Computed values

Within DFT-r2SCAN, Sr$_{2}$Mn$_{2}$O$_{5}$ (Pbam) (+1.5% biaxial strain in (010), no Poisson relaxation) (remark: not the ground state) is found to have a largest on-site spin moment of 3.657 μB, an E(ε) − E(0) of 4.734 meV/atom and a direction-averaged in-plane stress σ$_{ip}$ (positive for tension) of 4.272 GPa. Experiment gives unstrained Sr2Mn2O5 (Pbam) an ordered moment of 3.44 μB (for Mn, 20 K, neutron powder diffraction).

HgMn$_{2}$SSe$_{2}$ (Imm2) was studied in DFT-PBE, where its largest on-site spin moment equals 4.337 μB.

Within PBE+U, Gd$_{8}$CoHg$_{3}$ (P6$_{3}$mc) is found to have a largest on-site spin moment of 7.060 μB.

Within DFT (LDA), chromium sulfur bromide (CrSBr) (Pmmn) is found to have a largest on-site spin moment of 2.670 μB. Measurements on it find an ordered moment of 3.09 μB (orthorhombic FeOCl-type, for Cr, 1.8 K, neutron powder diffraction).

CoPS3 (C2/m) was studied in DFT-HSE06, where its largest on-site spin moment equals 0.905 μB. Measurements on it find an ordered moment of 3.4 μB (monoclinic layered van der Waals, for Co, neutron diffraction).

Rb$_{2}$LiFeF$_{6}$ (R$\bar{3}$m) was studied in DFT-r2SCAN, where its largest on-site spin moment equals 4.290 μB.

Within DFT-PBE, a 2D form of VSeTe is found to have a largest on-site spin moment of 1.059 μB.

Na2WMn3O8 (C2/c) was studied in PBE+U, where its largest on-site spin moment equals 4.590 μB.

NbMo2ReS8 (P3m1) (-1.5% biaxial strain in the (0001) plane) was studied in DFT-HSE06 (remark: doubtful: the k-mesh, or the interpolation on it, may be too coarse), where its largest on-site spin moment equals 0.713 μB.

Within PBE+U, Cs$_{6}$FeNiO$_{5}$ (Cm) is found to have a largest on-site spin moment of 3.650 μB.

CdNi$_{2}$P$_{2}$O$_{8}$ (Fddd) was studied in PBE+U, where its largest on-site spin moment equals 1.800 μB.

Within DFT-PBEsol, MnSnTa$_{2}$O$_{8}$ (C2/m) (ferromagnetic order) is found to have a largest on-site spin moment of 4.415 μB.

Within DFT-PBE, BaFe$_{9}$Sn$_{4}$ (I4/mcm) is found to have a largest on-site spin moment of 2.490 μB.

Lu$_{2}$Hf$_{2}$Ni$_{3}$As$_{8}$ (P$\bar{4}$m2) was studied in DFT-PBE, where its largest on-site spin moment equals 0.000 μB.

Within DFT-r2SCAN, Cr$_{3}$Mn$_{3}$Ag$_{4}$O$_{12}$ (F222) is found to have a largest on-site spin moment of 4.170 μB.

Li4Nb3Mn3Te2O16 (Cm) (-2.4% uniaxial strain along [010]) was studied in DFT-r2SCAN (remark: not the ground state), where its largest on-site spin moment equals 4.119 μB, its E(ε) − E(0) equals 6.721 meV/atom and its uniaxial tensile stress (negative in compression) equals -3.141 GPa.

Bi$_{2}$FeAlO$_{6}$ (P4/mmm) was studied in DFT-PBE (remark: doubtful), where its largest on-site spin moment equals 2.151 μB.

Within DFT-PBEsol, Cs$_{2}$LiCoF$_{6}$ (R$\bar{3}$m) (-1% equibiaxial strain in (0001)) is found to have a largest on-site spin moment of 2.968 μB, an E(ε) − E(0) of 0.340 meV/atom and a direction-averaged in-plane stress σ$_{ip}$ (positive for tension) of -0.827 GPa.

Within DFT-PBEsol, KFeTe$_{2}$ (C2/c) (+3% equibiaxial strain in (010)) is found to have a largest on-site spin moment of 2.919 μB.

Within DFT-r2SCAN, trirutile Ta$_{2}$CrO$_{6}$ (P4$_{2}$/mnm) is found to have a largest on-site spin moment of 3.620 μB.

Ni$_{3}$Nb$_{2}$O$_{8}$ (C2/c) was studied in DFT-r2SCAN, where its largest on-site spin moment equals 1.670 μB.

Within DFT-PBEsol, CaCrCl$_{5}$ (C2/c) is found to have a largest on-site spin moment of 2.577 μB.

chromium niobate (CrNbO$_{4}$) (Cmmm) (spins antiparallel between neighbouring (010) planes) was studied in PBEsol+U, where its largest on-site spin moment equals 2.942 μB.

NaVS$_{2}$ (P$\bar{3}$m1) was studied in DFT-HSE06, where its largest on-site spin moment equals 1.781 μB.